Calculated properties

Ba4Ta2O9 (barium tantalum oxide) [P6_3/m] was studied in PET-OMAD-S (machine-learned potential), where its lowest optical phonon at the zone centre (negative if imaginary) equals 34.52 cm⁻¹. CdO [Fm-3m] (+0.8% uniaxial strain along [110]) was studied in DFT (PBEsol) (remark: without LO-TO splitting), where its highest zone-center phonon equals 258 cm-1. In the lab, unstrained CdO (rocksalt, Fm-3m) shows a highest zone-centre phonon of 262 cm⁻¹ (infrared measurements). CaAl2HfO6 (calcium aluminum hafnium oxide) [P4/mmm] was studied in DFT (r2SCAN), where its electron effective mass equals 0.60 m_e. Within PET-OMat-S (machine-learned potential), Cu2In2Bi [P3m1] is found to have a lowest optical phonon at the zone centre (negative if imaginary) of 30.81 cm⁻¹. ordered InP0.6As0.4 [I-4m2] was studied in PBEsol+D3(BJ), where its formation energy equals -0.14 eV/atom. Within DFT (PBEsol), Ni3Sb (nickel antimonide) [P6_3/mmc] (+1% biaxial strain in the (0001) plane) is found to have a volume of 12.6 Å³/atom. As measured, unstrained Ni3Sb (Pmmn) has a volume of 13.02 Å³/atom (diffraction). A sheet of GaS was studied in DFT (PBEsol), where its electron effective mass equals 0.21 m_e. Pb2ScNbO6 [Amm2] was studied in LDA+U, where its hole mass (harmonic mean over directions) equals 0.543 m_e. Within WC, ZrCoSb [F-43m] (on the lattice of ZrCoBi) is found to have an electron effective mass of 1.84 m_e. zinc-blende GaBi [F-43m] was studied in DFT-LDA, where its density of states within about 0.2 eV of the Fermi level equals 0.092 states/eV per atom. Within HSE06@PBE, W2MoO9 (tungsten molybdenum oxide) [P-3m1] (-0.75% biaxial strain in the (0001) plane) is found to have a calculated smallest direct gap of 2.164 eV. ZnO (zinc oxide) (+1.5% biaxial strain in the (0001) plane) was studied in Tersoff (force field), where its energy relative to the unstrained cell equals 3.648 meV/atom and its mean in-plane stress, positive in tension equals 3.314 GPa. Within DFT (PBE), Sn3CSi [R3m] is found to have a formation energy of 0.55 eV/atom. Within PET-OMAD-S (machine-learned potential), Nb2V2CN3 [Cm] is found to have a volume of 9.7 Å³/atom. TeMoO6 [P4/mmm] was studied in SevenNet-0 (machine-learned potential), where its volume equals 14.1 Å³/atom. Ca2MgH4P2O10 [P-1] (+1% biaxial strain in the (001) plane) was studied in DFT (PBEsol), where its lattice constant a equals 5.496 Å, its lattice constant b equals 5.761 Å, its lattice constant c equals 6.758 Å, its density equals 2.942 g/cm³, its mean distance to the nearest neighbour equals 1.489 Å and its shortest distance from Ca to its first shell of neighbours equals 2.375 Å. As measured, Ca2MgH4P2O10 (P-1) has a = 5.734, b = 6.78, c = 5.441 Å (single crystal, single-crystal diffractometry, on the paper's own axes). As measured, unstrained Ca2MgH4P2O10 (collinsite, P-1) has a density of 2.955 g/cm³ (single crystal, calculated from X-ray cell). Within DFT (PBEsol), ordered W0.75Mo0.25O3 [Pmm2] (-1.6% biaxial strain in the (001) plane) (remark: without LO-TO splitting) is found to have a highest zone-center phonon of 1077 cm-1. Within DFT (PBEsol), Nb2CN [P4/mmm] is found to have a density of states within about 0.2 eV of the Fermi level of 0.414 states/eV per atom and a mean Fermi velocity of 8.358 10⁵ m/s. β-tin Si [I4_1/amd] (+4.5% uniaxial strain along [110]) was studied in GFN1-xTB (tight binding), where its lowest optical phonon at the zone centre (negative if imaginary) equals 119.7 cm⁻¹. PbGeZrTiO6 [Pmm2] was studied in HSE03 (remark: doubtful: the step to a band edge, which was taken from another method's bands, may not hold here), where its calculated band gap equals 2.71 eV. Be2NbScSi2 (beryllium niobium scandium silicide) [P-3m1] (at 4 GPa) was studied in DFT (PBEsol), where its volume equals 13.2 Å³/atom. Within DFT-LDA, NbMo3Te8 (niobium molybdenum telluride) [P-6m2] is found to have a density of states within about 0.4 eV of the Fermi level of 0.281 states/eV per atom. Within r2SCAN+D3(BJ), a sheet of BN is found to have an ionization potential of 6.03 eV. TiCrO3 (titanium chromium oxide) [R32] was studied in PBE+U (remark: doubtful), where its density of states within about 0.2 eV of the Fermi level equals 0.282 states/eV per atom, its spin polarisation near the Fermi level equals -97.30 % and its largest spin moment on one atom equals 2.718 μB. the Th-Co-Sn compound ThCo2Sn2 [P4/nmm] (spins ferromagnetic) was studied in rVV10, where its magnetic moment equals 0.12 μB/atom. ordered Ga0.5Al0.5P [R3m] was studied in GFN1-xTB (tight binding), where its elastic constant C44 equals 33.83 GPa, its Poisson's ratio (Hill average) equals 0.266, its Vickers hardness (empirical estimate) equals 5.763 GPa, its longitudinal speed of sound in a polycrystal equals 6.312 km/s, its transverse speed of sound in a polycrystal equals 3.563 km/s and its elastic Debye temperature equals 421.7 K. the Cu-Zr-Bi compound Cu2ZrBi2 [P-3m1] was studied in PET-OMAD-S (machine-learned potential), where its volume equals 22.6 Å³/atom. Ti4Pt3RuSi8 (titanium platinum ruthenium silicide) [Pm] was studied in DFT (PBE), where its density equals 7.303 g/cm³, its mean distance to the nearest neighbour equals 2.471 Å, its lattice constant a equals 6.048 Å, its lattice constant b equals 3.522 Å, its lattice constant c equals 11.80 Å and its β of the conventional cell equals 94.03 °. Within DFT (PBE), ordered Sn0.5Ge0.25Si0.25O2 [Pmmm] is found to have an electron effective mass of 0.21 m_e. Na6PBi [P-6m2] was studied in PET-MAD-S 1.6 (machine-learned potential), where its lowest optical phonon at the zone centre (negative if imaginary) equals 53.53 cm⁻¹. Within DFT (PBE), bracewellite (HCrO2) is found to have a density of 4.233 g/cm³, a mean distance to the nearest neighbour of 1.398 Å, a lattice constant a of 9.879 Å, a lattice constant b of 3.010 Å, a lattice constant c of 4.486 Å and a mean distance from the Cr site to its 6 nearest neighbours of 2.012 Å. In the lab, HCrO2 (Pnma) shows a density of 4.47 g/cm³ (bracewellite, single crystal) and a = 9.86 Å (powder, X-ray diffraction, on the paper's own axes). Within DFT (r2SCAN), Y2AlBN4 [Cm] (at 5 GPa) is found to have a volume of 12.6 Å³/atom.